Simulation summary

[DFT-LDA] HfW3Mo2N6 in C2/m, at 4 GPa: density of states within about 0.4 eV of the Fermi level = 0.354 states/eV per atom
[DFT (PBEsol)] nickel thioindate thiospinel: density of states within about 0.4 eV of the Fermi level = 0.663 states/eV per atom, spin polarisation near the Fermi level = -26.07 %, shear modulus (Hill average) = 26.05 GPa, Young's modulus (Hill average) = 69.30 GPa, elastic constant C11 = 93.21 GPa, elastic constant C12 = 55.50 GPa
[DFT (PBEsol)] Ga5AlN4P2 in #156, -1.5% biaxial strain in the (0001) plane: density of states within about 0.4 eV of the Fermi level = 0.077 states/eV per atom
[DFT (PBE)] HfTi2VO8 in #3 (remark: doubtful): density of states within about 0.4 eV of the Fermi level = 0.261 states/eV per atom, spin polarisation near the Fermi level = 92.84 %
[DFT (PBEsol)] HfNbTi2O8 in #89 (remark: doubtful): density of states within about 0.4 eV of the Fermi level = 0.320 states/eV per atom, spin polarisation near the Fermi level = 63.81 %
[AM05] Hg2Mn2N in #65, on the lattice of Mg2Mn2N: density of states within about 0.4 eV of the Fermi level = 0.725 states/eV per atom, largest spin moment on one atom = 3.778 μB
[r2SCAN meta-GGA] Fe5CuSe6 in #148: density of states within about 0.4 eV of the Fermi level = 0.834 states/eV per atom, spin polarisation near the Fermi level = -30.66 %, largest spin moment on one atom = 3.000 μB
[DFT-LDA] VSn3S8 in P2/m: density of states within about 0.4 eV of the Fermi level = 0.348 states/eV per atom, spin polarisation near the Fermi level = 37.34 %, largest spin moment on one atom = 0.692 μB
[rVV10] HfSiCSn in #156, on the lattice of GeSiCSn: density of states within about 0.4 eV of the Fermi level = 0.528 states/eV per atom
[SCAN] HfWVC3 in #164, at 10 GPa: density of states within about 0.4 eV of the Fermi level = 0.388 states/eV per atom
[DFT (PBEsol)] WMoTe4 in #11, +4.5% uniaxial strain along [100]: density of states within about 0.4 eV of the Fermi level = 0.389 states/eV per atom
[BLYP] Zr6NbN7 in #166: density of states within about 0.4 eV of the Fermi level = 0.344 states/eV per atom
[RPBE] ScCo6Ge6 in #191: density of states within about 0.4 eV of the Fermi level = 0.715 states/eV per atom
[DFT (PBE)] TiMn4Al8 in I4/mmm, +4.5% shear strain between [110] and [001]: density of states within about 0.4 eV of the Fermi level = 0.739 states/eV per atom, energy relative to the unstrained cell = 6.681 meV/atom, shear stress = 3.404 GPa
[DFT (PBE)] In3Ga3N4As2 in P3m1: density of states within about 0.4 eV of the Fermi level = 0.080 states/eV per atom
[DFT (PBEsol)] ZrTaNbN3 in #15, -0.5% uniaxial strain along [001]: density of states within about 0.4 eV of the Fermi level = 0.346 states/eV per atom
[DFT (PBE)] GaSb in Pmmn: density of states within about 0.4 eV of the Fermi level = 0.487 states/eV per atom
[rev-vdW-DF2] Mo3VS7Se in #156, -1.5% biaxial strain in the (0001) plane, other dimensions held: density of states within about 0.4 eV of the Fermi level = 0.202 states/eV per atom, spin polarisation near the Fermi level = -10.03 %, largest spin moment on one atom = 0.593 μB, energy relative to the unstrained cell = 6.995 meV/atom, mean in-plane stress, positive in tension = -4.100 GPa
[DFT-LDA] CuGa5Se8 in #216: density of states within about 0.4 eV of the Fermi level = 0.223 states/eV per atom
[r2SCAN meta-GGA] Pt3Fe in #123: density of states within about 0.4 eV of the Fermi level = 0.741 states/eV per atom, largest spin moment on one atom = 3.579 μB; vs experimental value: Pt3Fe (Pm-3m): ordered moment 3.3 μB (for Fe, neutron diffraction)
[optB86b-vdW+U] Ba2MnCdO4 in #123: density of states within about 0.4 eV of the Fermi level = 0.096 states/eV per atom, largest spin moment on one atom = 3.020 μB
[DFT (PBE)] Cd3MnO4 in Pm-3m, -1.5% uniaxial strain along [001]: density of states within about 0.4 eV of the Fermi level = 0.062 states/eV per atom, largest spin moment on one atom = 4.547 μB
[rSCAN] MnO2 (manganese(IV) oxide) in #205, no spin (remark: doubtful): density of states within about 0.4 eV of the Fermi level = 1.121 states/eV per atom
[DFT (PBEsol)] V2STe2 in #187, spins alternating (11-20) planes: density of states within about 0.4 eV of the Fermi level = 0.785 states/eV per atom, largest spin moment on one atom = 0.996 μB, energy relative to the ferromagnetic start = 24.24 meV per V atom
[r2SCAN meta-GGA] Ta2NbCo9 in #160: density of states within about 0.4 eV of the Fermi level = 0.875 states/eV per atom
[DFT (PBEsol)] ZrTiGe2 in #51, +1% biaxial strain in the (001) plane: density of states within about 0.4 eV of the Fermi level = 0.563 states/eV per atom, energy relative to the unstrained cell = 2.278 meV/atom, mean in-plane stress, positive in tension = 1.909 GPa
[DFT (PBEsol)] Sc2PBr in #46, on the lattice of In2PBr: density of states within about 0.4 eV of the Fermi level = 0.947 states/eV per atom
[DFT (PBEsol)] TiTaNb2Co8 in #160, +3% biaxial strain in the (0001) plane: density of states within about 0.4 eV of the Fermi level = 1.542 states/eV per atom, energy relative to the unstrained cell = 31.24 meV/atom, mean in-plane stress, positive in tension = 13.25 GPa
[r2SCAN+rVV10] MoB2 (molybdenum diboride) in #194: density of states within about 0.4 eV of the Fermi level = 0.269 states/eV per atom, shear modulus (Hill average) = 237.0 GPa, Young's modulus (Hill average) = 568.7 GPa, elastic constant C11 = 604.2 GPa, elastic constant C12 = 136.3 GPa, elastic constant C13 = 165.9 GPa; vs experimental value: MoB2 (phase not stated): Young's modulus 569 GPa
[r2SCAN meta-GGA] Hf3NbS8 in #221, at 4.5 GPa (remark: doubtful: the average over energy may be far from the value at the Fermi level itself, and can even change the other way): density of states within about 0.4 eV of the Fermi level = 0.432 states/eV per atom
[r2SCAN meta-GGA] ZrTiMo2Si8 in Pm: density of states within about 0.4 eV of the Fermi level = 0.376 states/eV per atom
[PBE+D3(BJ)] Nb2Mo2SSe7 in P3m1: density of states within about 0.4 eV of the Fermi level = 0.386 states/eV per atom